First-principles data

- KTa<sub>3</sub>Si<sub>6</sub>N<sub>12</sub> (space group P-62m, No. 189): r2SCAN density 5.62 g/cm³, energy above competing phases 46 meV/atom, cohesive energy 6.23 eV/atom, states at Fermi level 0.17 per eV per atom
- (100)-oriented SrRh<sub>2</sub>O<sub>4</sub> surface (space group Pnma, No. 62): r2SCAN ionization potential 1.5 eV
- Ba<sub>2</sub>XeO<sub>6</sub> (space group P-3m1, No. 164): r2SCAN+rVV10 energy of formation -1.3 eV per atom
- (10-11)-oriented AlB2-type YB<sub>2</sub> surface: r2SCAN work function 3.2 eV
- CsLa<sub>2</sub>Te<sub>3</sub> (space group P6<sub>3</sub>/mmc, No. 194): r2SCAN+rVV10 net moment 0.0 μB per atom
- Sc<sub>2</sub>TcSi<sub>2</sub> (space group P4/mbm, No. 127): r2SCAN density 4.87 g/cm³, energy above competing phases 2 meV/atom, cohesive energy 5.55 eV/atom, states at Fermi level 0.46 per eV per atom
- Ru<sub>2</sub>Ir<sub>3</sub>B<sub>3</sub> (space group Amm2, No. 38): r2SCAN volume 12 Å³ per atom
- Zr2Ni3Pd3 (space group P3m1), (0001) surface, slab: large: RPBE adsorption energy of H by RPBE -0.46 eV, adsorption energy of CO by RPBE -0.97 eV, adsorption energy of H less that of CO by RPBE 0.50 eV
- K3CuS2 (space group R-3c): r2SCAN+rVV10 bulk modulus 24 GPa
- InN (space group P6<sub>3</sub>mc, No. 186): HSE06 computed band gap 0.6 eV [experimental value: InN (phase not stated): band gap 0.7 eV (approximate, revised value)]
- Os<sub>7</sub>Si<sub>8</sub> (space group R3, No. 146): r2SCAN net moment 0.0 μB per atom
- Ba<sub>3</sub>CaLaFe<sub>5</sub>O<sub>13</sub> (space group P4/mmm, No. 123): r2SCAN+U bulk modulus 137 GPa
- K<sub>11</sub>Zr<sub>24</sub>N<sub>36</sub> (space group P-31m, No. 162): r2SCAN bulk modulus 132 GPa
- (011)-oriented TiBeSi surface (space group Pnma, No. 62): r2SCAN surface energy 2.2 J/m²
- (111)-oriented YPdPt<sub>2</sub> surface (space group P4/mmm, No. 123): LDA surface energy 1.9 J/m²
- (001)-oriented Pd<sub>2</sub>SiSb surface (space group P2<sub>1</sub>/m, No. 11): r2SCAN work function 4.7 eV
- (10-10)-oriented hexagonal Ni<sub>2</sub>In surface (space group P6<sub>3</sub>/mmc, No. 194), spin polarisation off: r2SCAN (remark: perhaps lowered by a distortion) surface energy 1.4 J/m²
- TlSbO<sub>3</sub> (space group P2<sub>1</sub>3, No. 198): r2SCAN volume 15 Å³ per atom [experimental value: TlSbO3 (P6322): volume 17.40 Å³/atom (diffraction)]
- Tm<sub>6</sub>Ni<sub>12</sub>Zn<sub>4</sub>C (space group Im-3m, No. 229), spin polarisation off: r2SCAN volume 14 Å³ per atom
- NiCu2Be3 (space group P-3m1), (10-12) surface, no spin: r2SCAN work function 5.1 eV
- (01-15)-oriented MnPt<sub>2</sub>Zn<sub>2</sub>Al<sub>2</sub> surface (space group R-3m, No. 166): r2SCAN (remark: on (01−15), next to Pt) transition-state energy for splitting H2 in r2SCAN 0.07 eV, energy of H2's fragments side by side in r2SCAN -0.41 eV
- NiPdSi (space group P4/nmm, No. 129): r2SCAN volume 14 Å³ per atom
- (001)-oriented NiCu<sub>31</sub>Ge<sub>4</sub> surface (space group Pm, No. 6): RPBE (remark: relaxed again to a volume 8% larger than its try's) adsorption energy of H by RPBE -0.24 eV, adsorption energy of OH by RPBE -0.18 eV, adsorption energy of H less that of OH by RPBE -0.06 eV
- (001)-oriented PbMg<sub>2</sub>O<sub>4</sub> surface (space group P4<sub>1</sub>22, No. 91): r2SCAN (remark: may be polar) surface energy 1.4 J/m²